crystal	space group	system	theory	remark	result	lab value
Zn2HgS2Te	Cm, no. 8	-	DFT-PBEsol	-	softest optical mode frequency at q = 0 (negative if unstable) 36.09 cm-1	-
Mn6N	P-31m, no. 162	-	SevenNet-l3i5 (machine-learned potential)	without LO-TO splitting	highest phonon wavenumber at q = 0 (without LO–TO splitting) 754 cm-1	-
Ti3Te4	R-3, no. 148	+1% isotropic strain within the (0001) plane	r2SCAN+D3(BJ)-ATM	-	atomic volume 28.2 Å^3/atom	-
CaSiSe3	Pm-3m, no. 221	-	DFT-PBEsol	-	B_0 63 GPa	-
CdBr2	-	two-dimensional (2D) nanosheet	DFT-r2SCAN	-	CBM effective mass 0.39 m0	-
Ca2Pb	Pnma, no. 62	-	DFT-HSE06	-	calculated lowest direct band-gap energy E_dir 0.367 eV	band gap = 0.46 eV (temperature dependence of resistivity)
Sb	Im-3m, no. 229	-	DFT-HSE06	-	electronic DOS in a window of about ±0.2 eV centered on the Fermi energy 0.526 states/eV per atom; average v_F 16.66 10⁵ m/s	-
CaPb3	Pm-3m, no. 221	-2% isotropic strain within the (001) plane	PET-OMat-S (machine-learned potential)	-	strain-induced change in total energy 1.821 meV/atom; mean in-plane stress σ_∥ (positive = tensile) -0.556 GPa	-
AlAuB4	P6/mmm, no. 191	under 12 GPa	MN12-L	-	electronic DOS in a window of about ±0.2 eV centered on the Fermi energy 0.118 states/eV per atom	-
Fe5Si	P-62m, no. 189	lattice fixed to that of Ni5Si	PBEsol+DMFT	-	largest screened d-shell local moment in the paramagnetic phase 0.821 Bohr magnetons; maximum instantaneous local moment of a d shell 1.940 Bohr magnetons; quasiparticle mass enhancement 1/Z 2.092	-
SrMg2Te3	P-3m1, no. 164	-	mTASK	-	CBM effective mass 0.35 m0	-
CsAgPtF6	P312, no. 149	-	DD-r2SCANH	-	calculated band gap 6.75 eV	-